First-principles data

At the SevenNet-0 (machine-learned potential) level, open-framework Si (Si24) (Cmcm) shows a volume of 22.0 Å³ per atom. Experimentally, Si (Fd-3m) has a volume of 20.02 Å³/atom (diffraction). At the PET-OMAD-S (machine-learned potential) level, Al6PN5 (P31m) shows a volume of 11.7 Å³ per atom. At the SevenNet-l3i5 (machine-learned potential) level, VGeGa (Fdd2) shows a volume of 14.7 Å³ per atom. At the rev-vdW-DF2 level, SnGe3SSe3 (Pm) shows a volume of 23.9 Å³ per atom.